Simulation summary

Q: What does DFT-HSE06 give for the (010) face of PbSnSTe (P2_1/m) (6.5 Å slab)?
A: The calculated minimum direct energy gap is 1.138 eV.

Q: What does DFT-HSE06 give for the (0001) face of hexagonal LaH3O3 (5.7 Å slab)?
A: The calculated minimum direct energy gap is 5.496 eV.

Task: estimate the HISS result for the (11-20) face of PdZnF6 (R-3) (12.5 Å slab).
Answer: calculated minimum direct energy gap 3.787 eV

Task: estimate the DFT (LDA) result for the (100) surface of AgCl (P42/mnm) (14.1 Å film).
Answer: calculated minimum direct energy gap 0.950 eV
In experiments on bulk AgCl (Fm-3m), the smallest direct gap is 5.15 eV (single crystal, direct transition at zone centre).

Task: estimate the HISS result for the (100) surface of Cd2Hg2ZnSe5 (I-4m2) (6.4 Å film).
Answer: calculated minimum direct energy gap 1.912 eV

Q: What does SG4 give for a sheet of BiNO4 (Aem2) (2 layers)?
A: The calculated minimum direct energy gap is 2.894 eV.

Task: estimate the DFT-PBEsol result for the (100) face of K4AgCl5 (I4) (19.1 Å slab) (remark: doubtful: this method may have relaxed the cell to another structure than the given one).
Answer: calculated minimum direct energy gap 3.251 eV

Task: estimate the DFT-r2SCAN result for a freestanding sheet of PbO (P6_3mc) (2 layers thick).
Answer: calculated minimum direct energy gap 2.475 eV
In experiments on bulk PbO (P4/nmm), the smallest direct gap is 2.84 eV (300 K, optical absorption).